Calculations on TiZrCN (R3m) (-2.4% axial strain along [1-100] at fixed cross-section) with r²SCAN yield an average nearest-neighbor distance of 2.176 Å, a minimum distance from C to its nearest neighbors of 2.142 Å and a longest C bond length in the first coordination shell of 2.276 Å.
Experiment gives Cd0.25Zn0.75O (alloy, P63mc) a band gap of 2.46 eV (film, near-band-edge luminescence). With GGA-PBEsol, we obtain for ordered Cd0.25Zn0.75O (P-4m2) a calculated band-gap energy of 0.18 eV.
With GGA-PBEsol, we obtain for BaCdPt (P4/nmm) (remark: doubtful) an average nearest-neighbor distance of 2.990 Å, a c of 7.956 Å and a mean distance between the cadmium site and the 4 closest atoms of 2.845 Å.
Calculations on Co4Pd3Ni3 (P3m1) (+2% uniaxial strain along [11-20]) with GGA-PBEsol yield a magnetic moment of 1.00 Bohr magnetons per atom.
Calculations on Sc3P2Bi (P63/mmc) with PET-OMat-S (machine-learned potential) yield a formation energy of -1.24 eV per atom.
With GGA-PBEsol, we obtain for Sr4AuZn3 (Pmm2) a lowest Γ-point phonon frequency excluding acoustic modes (imaginary reported as negative) of 42.19 1/cm.
With vdW-DF-C09, we obtain for Rh2FeSe6 (C2/m) (remark: doubtful: the average over energy may be far from the value at the Fermi level itself, and can even change the other way) a DOS within ~0.2 eV of EF of 0.362 states/eV per atom.
Calculations on Ba3NaMg4 (P4/mmm) with r²SCAN yield a calculated band-gap energy of 0.00 eV.